{"compound": "tetragonal Y4AlAs5", "space_group": "I4/m, No. 87", "method": "PET-OMAD-S (machine-learned potential)", "Hill-averaged shear modulus G_H [GPa]": 41.50, "polycrystalline Young's modulus (Hill) [GPa]": 105.6, "C11 [GPa]": 152.7, "C12 [GPa]": 49.71, "C13 [GPa]": 27.23, "C33 [GPa]": 181.5}
{"compound": "rhombohedral CdZn5S4Te2", "space_group": "R3, No. 146", "method": "PET-OMat-S (machine-learned potential)", "Hill-averaged shear modulus G_H [GPa]": 23.93, "polycrystalline Young's modulus (Hill) [GPa]": 62.78, "C11 [GPa]": 91.04, "C12 [GPa]": 42.40, "C13 [GPa]": 32.15, "C33 [GPa]": 104.6}
{"compound": "trigonal RbTlAg2Te2", "space_group": "P-3m1, No. 164", "method": "PET-MAD-S 1.6 (machine-learned potential)", "Hill-averaged shear modulus G_H [GPa]": 13.68, "polycrystalline Young's modulus (Hill) [GPa]": 35.15, "C11 [GPa]": 61.13, "C12 [GPa]": 31.32, "C13 [GPa]": 15.81, "C33 [GPa]": 26.68}
{"compound": "rhombohedral Hf3W2C2N3", "space_group": "R3m, No. 160", "method": "MACE-MPA-0 (machine-learned potential)", "Hill-averaged shear modulus G_H [GPa]": 128.2, "polycrystalline Young's modulus (Hill) [GPa]": 333.0, "C11 [GPa]": 458.0, "C12 [GPa]": 189.9, "C13 [GPa]": 186.0, "C33 [GPa]": 446.2}
{"compound": "trigonal InGa3P3Sb", "space_group": "P3m1, No. 156", "method": "PBEsol", "Hill-averaged shear modulus G_H [GPa]": 35.90, "polycrystalline Young's modulus (Hill) [GPa]": 91.36, "C11 [GPa]": 115.9, "C12 [GPa]": 48.48, "C13 [GPa]": 31.75, "C33 [GPa]": 146.3}
{"compound": "Pb3Sn2BeTe6", "space_group": "C2/m", "method": "MACE-MPA-0 (machine-learned potential)", "Hill-averaged shear modulus G_H [GPa]": 14.26, "polycrystalline Young's modulus (Hill) [GPa]": 35.79, "isotropic Poisson ratio (VRH)": 0.255, "v_L (polycrystal) [km/s]": 2.488, "polycrystalline shear wave velocity [km/s]": 1.427, "θ_D from elastic constants [K]": 148.2}
{"compound": "monoclinic Sn2Cd2Se3Te", "space_group": "C2/m, No. 12", "method": "r²SCAN", "Hill-averaged shear modulus G_H [GPa]": 24.53, "polycrystalline Young's modulus (Hill) [GPa]": 64.05, "isotropic Poisson ratio (VRH)": 0.306, "v_L (polycrystal) [km/s]": 3.670, "polycrystalline shear wave velocity [km/s]": 1.942, "θ_D from elastic constants [K]": 217.1}
{"compound": "In3AlNP3", "space_group": "Amm2", "method": "PBEsol", "Hill-averaged shear modulus G_H [GPa]": 32.82, "polycrystalline Young's modulus (Hill) [GPa]": 86.23, "isotropic Poisson ratio (VRH)": 0.314, "Vickers hardness (empirical model) [GPa]": 4.955, "v_L (polycrystal) [km/s]": 5.070, "polycrystalline shear wave velocity [km/s]": 2.641}
{"compound": "TiCo2RuSi5", "space_group": "P3m1", "method": "PET-OMat-S (machine-learned potential)", "remark": "doubtful: it relaxed to a cell whose proportions differ from the given one's by over 8%", "Hill-averaged shear modulus G_H [GPa]": 41.86, "polycrystalline Young's modulus (Hill) [GPa]": 115.1, "C11 [GPa]": 186.6, "C12 [GPa]": 118.0, "C13 [GPa]": 143.9, "C33 [GPa]": 220.7}
{"compound": "orthorhombic In2AlBAs4", "space_group": "Amm2, No. 38", "method": "PET-MAD-S 1.6 (machine-learned potential)", "Hill-averaged shear modulus G_H [GPa]": 36.93, "polycrystalline Young's modulus (Hill) [GPa]": 93.83, "isotropic Poisson ratio (VRH)": 0.270, "Vickers hardness (empirical model) [GPa]": 5.577, "v_L (polycrystal) [km/s]": 4.773, "polycrystalline shear wave velocity [km/s]": 2.678}
{"compound": "cubic Mn3Pt", "space_group": "Pm-3n, No. 223", "method": "PET-OMat-S (machine-learned potential)", "remark": "not the ground state", "Hill-averaged shear modulus G_H [GPa]": 45.37, "polycrystalline Young's modulus (Hill) [GPa]": 130.3, "C11 [GPa]": 498.4, "C12 [GPa]": 255.4, "C44 [GPa]": 20.05, "isotropic Poisson ratio (VRH)": 0.435}
{"compound": "tetragonal AlW4Mo5", "space_group": "P4/mmm, No. 123", "method": "MACE-MPA-0 (machine-learned potential)", "Hill-averaged shear modulus G_H [GPa]": 112.5, "polycrystalline Young's modulus (Hill) [GPa]": 296.6, "C11 [GPa]": 483.8, "C12 [GPa]": 204.1, "C13 [GPa]": 183.8, "C33 [GPa]": 364.5}
{"compound": "Ir2Ga2Sn", "space_group": "P-3m1", "method": "PET-OMat-S (machine-learned potential)", "Hill-averaged shear modulus G_H [GPa]": 36.93, "polycrystalline Young's modulus (Hill) [GPa]": 102.1, "C11 [GPa]": 198.3, "C12 [GPa]": 107.5, "C13 [GPa]": 118.5, "C33 [GPa]": 219.4}
{"compound": "Pt2Cu2Al", "space_group": "R-3m", "method": "PET-OMat-S (machine-learned potential)", "Hill-averaged shear modulus G_H [GPa]": 64.10, "polycrystalline Young's modulus (Hill) [GPa]": 170.8, "C11 [GPa]": 277.3, "C12 [GPa]": 126.6, "C13 [GPa]": 108.3, "C33 [GPa]": 282.7}
{"compound": "cubic Cs2KMoF6", "space_group": "Fm-3m, No. 225", "method": "r²SCAN", "Hill-averaged shear modulus G_H [GPa]": 18.66, "polycrystalline Young's modulus (Hill) [GPa]": 48.38, "C11 [GPa]": 84.10, "C12 [GPa]": 17.45, "C44 [GPa]": 12.39, "maximum spin magnetic moment on a single atom [μ_B]": 2.567}
{"compound": "rhombohedral MgTi3Fe4", "space_group": "R-3m, No. 166", "method": "SevenNet-0 (machine-learned potential)", "Hill-averaged shear modulus G_H [GPa]": 33.95, "polycrystalline Young's modulus (Hill) [GPa]": 94.70, "C11 [GPa]": 170.4, "C12 [GPa]": 108.4, "C13 [GPa]": 153.4, "C33 [GPa]": 282.0}
{"compound": "monoclinic Zn2Al2N2SO", "space_group": "Pm, No. 6", "system": "keeping the Zn2Ga2N2SO lattice", "method": "SevenNet-l3i5 (machine-learned potential)", "Hill-averaged shear modulus G_H [GPa]": 32.27, "polycrystalline Young's modulus (Hill) [GPa]": 85.49, "isotropic Poisson ratio (VRH)": 0.325, "v_L (polycrystal) [km/s]": 5.634, "polycrystalline shear wave velocity [km/s]": 2.872, "θ_D from elastic constants [K]": 399.1}
{"compound": "Pd5Ni4", "space_group": "C2/m", "method": "PET-OMat-S (machine-learned potential)", "Hill-averaged shear modulus G_H [GPa]": 57.57, "polycrystalline Young's modulus (Hill) [GPa]": 155.5, "isotropic Poisson ratio (VRH)": 0.351, "v_L (polycrystal) [km/s]": 4.879, "polycrystalline shear wave velocity [km/s]": 2.339, "θ_D from elastic constants [K]": 329.3}
{"compound": "MgPt8", "space_group": "I4/mmm", "method": "MACE-MPA-0 (machine-learned potential)", "Hill-averaged shear modulus G_H [GPa]": 70.64, "polycrystalline Young's modulus (Hill) [GPa]": 191.5, "C11 [GPa]": 327.6, "C12 [GPa]": 151.6, "C13 [GPa]": 188.0, "C33 [GPa]": 277.6}
{"compound": "tetragonal Ni7Ga", "space_group": "I4/mmm, No. 139", "method": "MACE-MPA-0 (machine-learned potential)", "Hill-averaged shear modulus G_H [GPa]": 80.19, "polycrystalline Young's modulus (Hill) [GPa]": 210.7, "C11 [GPa]": 252.9, "C12 [GPa]": 161.1, "C13 [GPa]": 157.3, "C33 [GPa]": 240.1}
{"compound": "tetragonal Pb4ZnSeTe4", "space_group": "I4/mmm, No. 139", "method": "PBEsol", "Hill-averaged shear modulus G_H [GPa]": 22.35, "polycrystalline Young's modulus (Hill) [GPa]": 56.55, "C11 [GPa]": 68.62, "C12 [GPa]": 41.36, "C13 [GPa]": 7.18}
{"compound": "L12 Cu3Ag", "space_group": "Pm-3m, No. 221", "method": "EAM (force field)", "Hill-averaged shear modulus G_H [GPa]": 20.07, "polycrystalline Young's modulus (Hill) [GPa]": 56.66, "C11 [GPa]": 116.1, "C12 [GPa]": 102.9, "C44 [GPa]": 40.37, "isotropic Poisson ratio (VRH)": 0.412}
{"compound": "rhombohedral Hf3MoC2N2", "space_group": "R-3m, No. 166", "method": "PET-OMat-S (machine-learned potential)", "Hill-averaged shear modulus G_H [GPa]": 151.9, "polycrystalline Young's modulus (Hill) [GPa]": 380.9, "C11 [GPa]": 451.4, "C12 [GPa]": 149.5, "C13 [GPa]": 172.7, "C33 [GPa]": 427.3}
{"compound": "monoclinic Sr2ZrSnO6", "space_group": "C2/m, No. 12", "system": "keeping the Sr2ZrTiO6 lattice", "method": "SevenNet-0 (machine-learned potential)", "Hill-averaged shear modulus G_H [GPa]": 58.68, "polycrystalline Young's modulus (Hill) [GPa]": 159.0, "isotropic Poisson ratio (VRH)": 0.355, "v_L (polycrystal) [km/s]": 6.587, "polycrystalline shear wave velocity [km/s]": 3.127, "θ_D from elastic constants [K]": 441.9}
{"compound": "orthorhombic LaCoGa2", "space_group": "Cmcm, No. 63", "method": "PET-OMat-S (machine-learned potential)", "Hill-averaged shear modulus G_H [GPa]": 19.38, "polycrystalline Young's modulus (Hill) [GPa]": 53.67, "isotropic Poisson ratio (VRH)": 0.385, "v_L (polycrystal) [km/s]": 3.830, "polycrystalline shear wave velocity [km/s]": 1.657, "θ_D from elastic constants [K]": 205.9}
{"compound": "Mg3ZnO4", "space_group": "Cmmm", "method": "PBEsol", "Hill-averaged shear modulus G_H [GPa]": 105.5, "polycrystalline Young's modulus (Hill) [GPa]": 260.8, "isotropic Poisson ratio (VRH)": 0.236, "v_L (polycrystal) [km/s]": 8.284, "polycrystalline shear wave velocity [km/s]": 4.871, "θ_D from elastic constants [K]": 760.5}
{"compound": "monoclinic ordered In0.2Ga0.8N", "space_group": "Cm, No. 8", "method": "MACE-MPA-0 (machine-learned potential)", "Hill-averaged shear modulus G_H [GPa]": 84.74, "polycrystalline Young's modulus (Hill) [GPa]": 212.8, "isotropic Poisson ratio (VRH)": 0.256, "Vickers hardness (empirical model) [GPa]": 12.80, "v_L (polycrystal) [km/s]": 6.452, "polycrystalline shear wave velocity [km/s]": 3.696}
{"compound": "hexagonal Sc2PBi", "space_group": "P6_3/mmc, No. 194", "method": "PET-OMat-S (machine-learned potential)", "Hill-averaged shear modulus G_H [GPa]": 30.50, "polycrystalline Young's modulus (Hill) [GPa]": 80.33, "C11 [GPa]": 96.68, "C12 [GPa]": 62.54, "C13 [GPa]": 52.92, "C33 [GPa]": 131.2}
{"compound": "Sc2SeTe2", "space_group": "R-3m", "method": "optB88-vdW", "Hill-averaged shear modulus G_H [GPa]": 20.12, "polycrystalline Young's modulus (Hill) [GPa]": 49.98, "C11 [GPa]": 86.47, "C12 [GPa]": 21.27, "C13 [GPa]": 12.78}
{"compound": "tetragonal AgCu2PTe4", "space_group": "I-42m, No. 121", "method": "r²SCAN", "Hill-averaged shear modulus G_H [GPa]": 21.65, "polycrystalline Young's modulus (Hill) [GPa]": 57.37, "C11 [GPa]": 74.79, "C12 [GPa]": 45.85, "C13 [GPa]": 46.07, "C33 [GPa]": 67.34}
{"compound": "tetragonal ordered Hf0.2Ti0.8N", "space_group": "I4/mmm, No. 139", "expt.": "Hf0.2Ti0.8N (alloy, Fm-3m): Young's modulus 447 GPa (film, Berkovich nanoindentation)", "method": "SevenNet-0 (machine-learned potential)", "Hill-averaged shear modulus G_H [GPa]": 129.2, "polycrystalline Young's modulus (Hill) [GPa]": 338.6, "C11 [GPa]": 476.8, "C12 [GPa]": 304.2, "C13 [GPa]": 134.4, "C33 [GPa]": 575.6}
{"compound": "hexagonal Sr2In", "space_group": "P-62m, No. 189", "method": "PET-OMAD-S (machine-learned potential)", "Hill-averaged shear modulus G_H [GPa]": 11.23, "polycrystalline Young's modulus (Hill) [GPa]": 28.69, "C11 [GPa]": 35.84, "C12 [GPa]": 15.52, "C13 [GPa]": 16.04, "C33 [GPa]": 27.78}